First-principles data

compound  symmetry  system  method  remark  result  lab value
SnIn₅Ni₆  R32  +1.5% shear, axes [0001] and [11̄00]  rMS-RPBEl  -  density of states within about 0.4 eV of the Fermi level 0.524 states/eV per atom  -
ZrNiAl-type AlPdY  -  -  HSEsol  -  theoretical band gap 0.00 eV  -
BiLaO₂Te  I4mm  -  DFT (r2SCAN)  -  hole mass (harmonic mean over directions) 0.607 m_e  -
ordered Sn₀.₃Ge₀.₇  R3m  -  DFT (LDA)  -  density of states within about 0.2 eV of the Fermi level 0.086 states/eV per atom  -
KYTe2  P-3m1  -  DFT-PBEsol  -  lowest optical phonon at the zone centre (negative if imaginary) 83.11 cm⁻¹; mean electronic relative permittivity 6.918; long-wavelength refractive index (mean over directions) 2.630  -
Al₆Ga₂Ni  P6̄2m  -  DFT-PBEsol  -  energy of formation -0.19 eV per atom  -
SnNa₂Br₄  Cmmm  -  MS2  -  theoretical band gap 2.84 eV  -
Ba2CaRuS6  I4/m  -  DFT-PBEsol  -  energy of formation -1.25 eV per atom  -
Li₂Mg₂SbBi  P4mm  -  DFT (r2SCAN)  -  energy of formation -0.55 eV per atom  -
SiC  P4₂/mnm  -0.8% isotropic strain within the (001) plane  GFN1-xTB (tight binding)  -  volume 11.7 Å³ per atom  unstrained SiC (R3m): volume 10.36 Å³/atom (diffraction)
Ag₃Mg₂Sr  P6/mmm  -  MACE-MPA-0 (machine-learned potential)  without LO-TO splitting  top optical phonon 224 cm⁻¹  -
Al₃CoTi₂  R3̄m  under 8 GPa  DFT-PBEsol  -  lowest optical phonon at the zone centre (negative if imaginary) 114.7 cm⁻¹  -
Ba₂AsCl  P4/mmm  -  PET-MAD-S 1.6 (machine-learned potential)  without LO-TO splitting  top optical phonon 148 cm⁻¹  -
AsSeBr  P6₃mc  -  rev-vdW-DF2  -  lattice constant a 3.790 Å; lattice constant c 12.55 Å; density 4.971 g/cm³; mean distance to the nearest neighbour 2.702 Å  -
AlCuNi₂  Pmmm  -  hybrid DFT (HSE06)  doubtful: it includes the strain energy of another functional's geometry  energy relative to the P4/mmm structure 28.81 meV/atom  -
Lu₃CdN  Pm3̄m  -  DFT (r2SCAN)  -  energy of formation -1.01 eV per atom  -